1. 2H-tin disulfide: HSE06@PBE calculated smallest direct gap 2.562 eV [measured: smallest direct gap 2.88 eV (CdI2 type, single crystal, forbidden direct transitions, optical absorption)]
2. r-boron nitride, isolated sheet, 1-layer: HSE06 hybrid DFT calculated smallest direct gap 6.090 eV [measured: BN (hexagonal (layered), P63/mmc): smallest direct gap 6.42 eV (film, 300 K, photocurrent excitation spectroscopy)]
3. HfZrS3Se (Pm), sheet, 2 layers: rev-vdW-DF2 calculated smallest direct gap 0.758 eV
4. MgZnSSe(11-20) slab (P3m1), film thickness 16.1 Å: HSE06@PBE calculated smallest direct gap 3.126 eV
5. half-Heusler niobium iron antimonide: DFT-LDA calculated smallest direct gap 1.190 eV
6. rhombohedral aluminum carbide(11-20) slab (R-3m), film thickness 6.7 Å: DFT-LDA calculated smallest direct gap 1.694 eV
7. In4Se3S (Cm): HSE06@PBE calculated smallest direct gap 1.032 eV
8. InGa4P5 (indium gallium phosphide) (R3m), (11-20) slab, film thickness 3.9 Å: DFT-LDA calculated smallest direct gap 1.980 eV
9. Ge4SSeTe2 (Pm), isolated sheet, 2 monolayers: HSE06@PBE calculated smallest direct gap 0.598 eV
10. Janus SnSSe, isolated sheet, 2 monolayers: HSE06@PBE calculated smallest direct gap 1.880 eV
11. In2SeS (P3m1), isolated sheet, 1-layer: HSE06@PBE calculated smallest direct gap 2.534 eV
12. GaAl3As3Sb(0 1 0) slab (Cm), film thickness 10.2 Å: DFT-LDA calculated smallest direct gap 0.924 eV
13. CsRbPtCl6 (F-43m), (110) surface, 14.7 Å film: HSE06@PBE calculated smallest direct gap 3.311 eV
14. 2H delafossite copper aluminum oxide(11-20) slab, film thickness 5.7 Å: WC calculated smallest direct gap 1.671 eV
15. CsI3 (cesium triiodide) (Pnma), (0 0 1) slab, film thickness 10.1 Å: HSE06 hybrid DFT calculated smallest direct gap 2.740 eV [measured: bulk CsI3 (Pnma): band gap 1.79 eV (single crystal)]
16. GaAl4P4As (Cm), (010) surface, 7.9 Å film: DFT (PBE) calculated smallest direct gap 1.497 eV